Computed values

DFT-LDA predicts that Si3C2Ge (space group P2) (remark: doubtful: the average over energy may be far from the value at the Fermi level itself, and can even change the other way) has an average DOS within approximately ±0.4 eV of the Fermi level of 0.106 states/eV per atom.
HSE06 hybrid DFT predicts that CaMgSi (calcium magnesium silicide) (space group P4/nmm) has a V/N of 23.3 Å3/atom. In experiments on CaMgSi (Pnma), the volume is 22.68 Å³/atom (100 K, diffraction).
DFT (PBEsol) predicts that a (110) surface slab of intermetallic Mg2YAg (thickness of about 7 Å, with substitution of the outermost Mg by Hg) has a workfunction of 3.64 eV.
MACE-MPA-0 (machine-learned potential) gives Na2Cu2ZrS4 (sodium copper zirconium sulfide) (space group C2/m) a heat of formation of -1.04 eV atom⁻¹.
DFT (PBEsol) predicts that a Cd-for-Al substitution (Cd(Al)) in intermetallic Y3Zn9Al2 (space group C2/m) (1 out of 4) has a ΔE_sub of 0.34 eV.
HSE06 hybrid DFT predicts that stannite-type copper cadmium tin selenide (remark: doubtful) has a calculated widest band gap in the vicinity of the Fermi level of 0.682 eV. As measured, Cu2CdSnSe4 (I-42m) has a band gap of 0.89 eV (tetragonal).
AM05 predicts that a neutral missing Y atom (v(Y)) (13-fold site) in a sheet of Y2OBr2 (periodic cell with 20 atoms) has a calculated widest band gap in the vicinity of the Fermi level of 1.753 eV and a calculated E_gap (HOMO-LUMO) of 0.000 eV.
HISS predicts that the (010) facet of BaScAuSe3 (barium scandium gold selenide) (space group P21/m) (film 8.1 angstroms in thickness) has a valence band maximum below the vacuum level of 5.63 eV.
HISS+SOC predicts that the (010) facet of BeCdHgTe3 (beryllium cadmium mercury telluride) (space group Cm) (film 6.5 angstroms in thickness) has a calculated Eg of 2.37 eV.
DFT-LDA gives the (100) facet of TbAgTe2 (terbium silver telluride) (space group P-421m) (film 6.9 angstroms in thickness) (remark: not the ground state) a maximum local spin moment of 6.100 μ_B.
DFT (PBEsol) predicts that a Cd-for-Mg substitution (Cd(Mg)) (4-fold site) in β′-Mg9Si5 (1 out of 18) has an average DOS within approximately ±0.4 eV of the Fermi level of 0.130 states/eV per atom.
B1WC predicts that Cd8Se5Te3 (space group P3m1) has a calculated widest band gap in the vicinity of the Fermi level of 0.905 eV and a calculated E_gap (HOMO-LUMO) of 0.905 eV.